Simulation summary

IrAl4 (space group R-3m) by DFT-HSE06 (remark: without LO-TO splitting) -> ω$_{max}$(Γ) 390 cm-1
WZrSi$_2$ (space group Imm2) by rMS-RPBEl -> electronic density of states near the Fermi level (within about 0.2 eV) 0.356 states/eV per atom, mean magnitude of the group velocity on the Fermi surface 5.453 10⁵ m/s
CsCaP (space group P4/nmm) by DFT-r2SCAN -> lowest q = 0 optical phonon frequency ν$_{opt}$ (minus sign if imaginary) 49.74 cm-1, mean electronic dielectric constant ε$_∞$ 5.247, long-wavelength refractive index n$_∞$ averaged over polarisation directions 2.291, birefringence (n$_e$ − n$_o$) -0.047
Ge2N2O (space group Cmc21) by DFT-r2SCAN -> maximum distance from O to its first-shell neighbors 1.758 Å
TiSi$_2$C$_3$ (space group P6$_3$mc) by DFT-HSE06 -> theoretical electronic band gap 1.85 eV
MgLa$_2$ (space group Cmcm) by DFT-PBEsol -> cell volume per atom 31.6 A^3/atom
Mn3Si (space group Pm-3n) by HISS -> theoretical electronic band gap 0.00 eV; vs measured: Mn3Si (Fm-3m): band gap = 0 eV (a metal, no gap)
TiMoSi$_4$ (space group C2/m) by DFT-PBEsol -> electron-phonon coupling constant λ 0.276, electron mean free path (EMFP) at 300 K 10.42 nm
Hf$_2$GaAl$_3$ (space group R-3m) by DFT-PBEsol -> resistivity ρ at 300 K 30.5 μΩ·cm
Mg$_2$SnZnO$_4$ (space group Pmm2) by DFT (LDA) -> theoretical minimum vertical band gap 1.604 eV
MgY4Se7 (space group Cm), +1% uniaxial strain along [010] by DFT-PBEsol (remark: doubtful) -> mean electronic dielectric constant ε$_∞$ 8.594, long-wavelength refractive index n$_∞$ averaged over polarisation directions 2.932
zinc gallate (space group Imma) by DFT-PBEsol (remark: without LO-TO splitting) -> ω$_{max}$(Γ) 696 cm-1; vs measured: ZnGa2O4 (Fd-3m): highest zone-centre phonon = 706 cm⁻¹ (powder, Raman)